Computed values

FeVO4-II; PBE (remark: not the ground state); maximum local spin moment: 3.980 μB [observed: FeVO4 (P-1): ordered moment 4.51 μB (for Fe, the largest of three sites, along the ellipse's major axis, at 2 K, by neutron diffraction)]
(110)-oriented zincblende SiGe surface, hydrogen-terminated film, 7.9 Å thick; PBEsol; ionisation energy: 4.58 eV